Calculated properties

Ge7Si3 in R3m; MACE-MPA-0 (machine-learned potential) (remark: without LO-TO splitting); maximum zone-center phonon frequency (no LO-TO splitting) 388 cm^-1
zinc blende CdTe, +1.6% uniaxial strain along [110]; MACE-MPA-0 (machine-learned potential) (remark: without LO-TO splitting); maximum zone-center phonon frequency (no LO-TO splitting) 124 cm^-1 [lab value: unstrained CdTe (F-43m): highest zone-centre phonon 141 cm⁻¹ (Raman scattering)]
Cu3Au-type VPt3, -3% uniaxial strain along [001]; MEAM (force field) (remark: without LO-TO splitting); maximum zone-center phonon frequency (no LO-TO splitting) 400 cm^-1
Zr2VSe3Te3 in P3m1; r2SCAN+rVV10 (remark: without LO-TO splitting); maximum zone-center phonon frequency (no LO-TO splitting) 259 cm^-1
PtAu4 in I4/m; PET-OMAD-S (machine-learned potential) (remark: without LO-TO splitting); maximum zone-center phonon frequency (no LO-TO splitting) 142 cm^-1
LiZn2ScO4 in I-42m; optB88-vdW (remark: without LO-TO splitting); maximum zone-center phonon frequency (no LO-TO splitting) 602 cm^-1
Hg3SeTe2 in Imm2; r²SCAN (remark: without LO-TO splitting); maximum zone-center phonon frequency (no LO-TO splitting) 160 cm^-1
GaSeCl in P21/m; r2SCAN+D3(BJ) (remark: without LO-TO splitting); maximum zone-center phonon frequency (no LO-TO splitting) 425 cm^-1
Li3VS3Se in R3m; HSE (remark: without LO-TO splitting); maximum zone-center phonon frequency (no LO-TO splitting) 531 cm^-1
B5N2P2As in Imm2; r²SCAN (remark: without LO-TO splitting); maximum zone-center phonon frequency (no LO-TO splitting) 933 cm^-1
Li2CdI4 in P-42m; GGA-PBEsol (remark: without LO-TO splitting); maximum zone-center phonon frequency (no LO-TO splitting) 316 cm^-1
AlInN2 in P-4m2, +3% uniaxial strain along [100], other dimensions held; r²SCAN (remark: without LO-TO splitting); maximum zone-center phonon frequency (no LO-TO splitting) 621 cm^-1